Computed values

formula	space group	case	method	average volume per atom [Å³/atom]	expt.
tetragonal KAg2PbTe4	I4mm, no. 107	-	r²SCAN	30	-
orthorhombic Eu2O2(CO3)	Cmcm, no. 63	-	r²SCAN	13	-
orthorhombic In2SiH2Te2	Imm2, no. 44	-	r²SCAN	27	-
orthorhombic La2GaGe2	Cmcm, no. 63	-	LDA	23	-
Ni3Hg2S2	I213	-	r²SCAN	17	-
trigonal SrCoO2	P3121, no. 152	-	r2SCAN+U	15	-
hexagonal FeNiSi	P-62m, no. 189	-	r²SCAN	12	-
monoclinic ScHf2TiTe2	C2/m, no. 12	-	r2SCAN+rVV10	24	-
triclinic Ca2CoFeO6	P-1, no. 2	-	r2SCAN+U	11	-
tetragonal V5OsSi2	P-4m2, no. 115	-	r²SCAN	13	-
trigonal Rb2BaC4	P-3m1, no. 164	-	r²SCAN	27	-
orthorhombic lutetium(III) selenide	Pnma, no. 62	-	r2SCAN+rVV10	23	-
monoclinic KVTe2	P21/m, no. 11	-	PBE	30	-
Tl5Mo6Te8	Pm	-	r²SCAN	31	-
tetragonal K5SbTe	P4/mmm, no. 123	-	PBE	42	-
ThZrFe4	F-43m	-	r²SCAN	16	-
Pb2VTcO6	C2/m	-	r2SCAN+U	12	-
Cs2ZnBrCl3	Pnma	-	HSEsol	34	-
Cs3Ra2SbBr4	R-3m	-	r2SCAN+rVV10	46	-
rhombohedral KYbO2	R-3m, no. 166	-	r²SCAN	15	-
monoclinic Lu2NbO5(OH)	P2, no. 3	without spin polarization	r²SCAN	11	-
monoclinic LaCuSnS3	P21/m, no. 11	-	PBEsol	21	-
Li3AlF6	R3	-	PBE	10	-
orthorhombic CuFeSeS	Pna21, no. 33	-	r²SCAN	20	-
triclinic RbK2As7	P-1, no. 2	-	r2SCAN+rVV10	32	-
tetragonal GdPtZn2	I4/mmm, no. 139	-	r²SCAN	17	-
tetragonal AuPS4	P42/mcm, no. 132	-	PBE	42	AuPS4 (P-1): volume 26.50 Å³/atom (diffraction)
WTeO6	R32	-	r²SCAN	12	-
monoclinic KNiF4	P21/c, no. 14	-	r2SCAN+rVV10	13	-
KSmGeSe4	P21	-	PBE	30	volume 28.80 Å³/atom (298 K, diffraction)
monoclinic Gd8O8Br3	C2/m, no. 12	-	r2SCAN+rVV10	20	-
Ba2PdO2Cl2	I4/mmm	-	HSEsol	20	-